Formula; Space group; Case; experiment; Theory; Remark; Calculated band-gap energy [eV]
C9H7P3; P-1; +2% biaxial strain in the (001) plane; -; r2SCAN+rVV10; -; 1.4
F; Pbca; -; -; vdW-DF-cx; -; 2.6
Ni₂PtRu₃; Pmma; -; -; PBEsol+DMFT; -; 0.0
Pb₄SSeSn₄Te₆; P-1; -; -; HSE06; -; 0.6
F₂Xe; I4/mmm; -0.75% uniaxial strain parallel to [001]; -; DD-PBE0; -; 7.2
FeAl; Pm-3m; -0.8% biaxial strain in the (111) plane; unstrained FeAl (Pm-3m): band gap 0 eV (metallic, no gap); r2SCAN+SOC; -; 0.0
Te₂V; R3m; at a pressure of 1 GPa; -; r2SCAN+D3(BJ); -; 0.0
Ga4NAs2Sb; R3m; on the lattice of In4NAs2Sb; -; MS-PBEl; -; 0.0
BiN₉; R-3; -; -; DSH; -; 4.7
Bi₂NiRuTi₂; I-42d; ε_biax = -0.8% in the (001) plane; -; BLYP; -; 0.4
γ-H₄IN; -; -; -; M08-HX; -; 6.8
HfO₃Sr; Cmcm; -; HfO3Sr (cubic perovskite, Pm-3m): band gap 6.1 eV; HSEsol; -; 4.9
Sc4P3S; Cmmm; -0.8% biaxial strain in the (100) plane; -; LDA; -; 0.0
HfS₂Se₂Ti; Cm; -; -; optB88-vdW; doubtful: the gap is so narrow that the bands may be crossed or inverted; 0.1
Co₄Mo₃Ni₅; P4/mmm; -0.75% uniaxial strain parallel to [110]; -; revTPSS; -; 0.0
S₄Sn₃Te₂; P3m1; in the unit cell of Mo₃S₄Te₂; -; rev-vdW-DF2; -; 0.0
rhombohedral AgBiSe₂; -; -; AgBiSe2 (P-3m1): band gap 0.6 eV (at an unstated temperature); r2SCAN+rVV10; -; 0.4
hexagonal Gd₂O₃; -; +1.5% biaxial (10-10) strain at constant perpendicular cell length; unstrained Gd2O3 (Ia-3): band gap 5.5 eV; SOGGA11; -; 3.0
AsCsNa₂; Fm-3m; -; -; QSGW; -; 2.1
PbZrN2; I-42d; on the lattice of BaZrN2; -; HSE06; -; 1.4
CaO₃Pd; P6₃/mmc; at a pressure of 8 GPa; -; PBEsol; -; 1.1
GeSb₄Se₇; P-3m1; +1% uniaxial strain parallel to [1-100]; -; HSE06; -; 0.4
InIr₂Y; P6₃/mmc; uniaxial ε_[1-100] = +4.5%, ε⊥ = 0; -; r2SCAN; -; 0.0
BrCdCl₂Cs; P4/mmm; -; -; GW (G0W0@HSE06); -; 3.6